## Cd3SbCl3 (Pm)
DFT-r2SCAN results
computed band gap: 0.97 eV

## Heusler MnFe2Si, uniaxial strain ∥ [001]: +1.5%, transverse dimensions constant
DFT-PBEsol results
magnetization M: 0.75 μB/atom
measured: unstrained MnFe2Si (Fm-3m): saturation moment per atom = 0.625 μB (isothermal magnetization at 100 K)

## hcp Ni (P63/mmc), +3% shear strain between [1-100] and [11-20]
DFT (LDA) results
mean density of states in a window of roughly ±0.2 eV centred on EF: 1.978 states/eV per atom
mean Fermi velocity ⟨vF⟩: 2.003 10⁵ m/s
spin polarization around the Fermi energy: -82.05 %
highest spin moment of any atom: 0.639 Bohr magnetons
measured: unstrained Ni (Fm-3m): ordered moment = 0.62 μB (for Ni, neutron scattering)

## HfMoS3Te (P3m1)
rev-vdW-DF2 results
average volume per atom: 21.2 Å³/atom